First-principles data

We ran r²SCAN+U on tetragonal PaU$_{4}$O$_{10}$ (space group I4/m) and found that its magnetic moment per atom is 0.60 Bohr magnetons per atom.

When monoclinic Fe$_{2}$Ni$_{6}$Cu (space group C2/m) is calculated with r2SCAN meta-GGA, the magnetic moment per atom is 1.11 Bohr magnetons per atom.

When stannite Cu$_{2}$CoGeS$_{4}$ is calculated with r2SCAN meta-GGA, the magnetic moment per atom is 0.00 Bohr magnetons per atom.

We ran r2SCAN meta-GGA on orthorhombic ScZrSe$_{2}$ (space group Imm2) and found that its magnetic moment per atom is 0.18 Bohr magnetons per atom.

When orthorhombic RhPd$_{2}$ (space group Immm) is calculated with r2SCAN meta-GGA, the magnetic moment per atom is 0.79 Bohr magnetons per atom.

We ran r2SCAN meta-GGA on Ra3RhO6 (space group C2/m) and found that its magnetic moment per atom is 0.00 Bohr magnetons per atom.

We ran r2SCAN meta-GGA on orthorhombic Ca$_{2}$Y (space group Cmcm) and found that its magnetic moment per atom is 0.00 Bohr magnetons per atom.

When TlBa2RuO6 (space group C2/m) is calculated with r2SCAN meta-GGA, the magnetic moment per atom is 0.00 Bohr magnetons per atom.

We ran r2SCAN meta-GGA on monoclinic Hf$_{2}$Zr$_{3}$Fe$_{2}$ (space group C2/m) and found that its magnetic moment per atom is 0.00 Bohr magnetons per atom.

We ran r2SCAN meta-GGA on tetragonal La$_{2}$Fe$_{14}$B (space group P4$_{2}$/mnm) and found that its magnetic moment per atom is 2.00 Bohr magnetons per atom. In the lab, La2Fe14B (phase not stated) shows a saturation moment per atom of 1.82 μB (5 K, at 9 T).

When orthorhombic Sr$_{7}$Ge$_{6}$ (space group Pnma) is calculated with r2SCAN meta-GGA, the magnetic moment per atom is 0.05 Bohr magnetons per atom.

When PdIrO4 (space group P2/m) is calculated with r2SCAN meta-GGA, the magnetic moment per atom is 0.00 Bohr magnetons per atom.

We ran r2SCAN meta-GGA on hexagonal CeCuSn (space group P6$_{3}$/mmc) and found that its magnetic moment per atom is 0.35 Bohr magnetons per atom. In experiments on it, the saturation moment per atom is 0.3333 μB (in a saturating field, 5 K, VSM magnetisation at 80 kOe).

When Cd4CrPaO8 (space group R3m) is calculated with r²SCAN+U, the magnetic moment per atom is 0.00 Bohr magnetons per atom.

When LiPuO2 (space group P21/c) is calculated with r2SCAN meta-GGA, the magnetic moment per atom is 1.25 Bohr magnetons per atom.

We ran r2SCAN meta-GGA on tetragonal WFe$_{2}$Ir (space group P4/mmm) and found that its magnetic moment per atom is 0.00 Bohr magnetons per atom.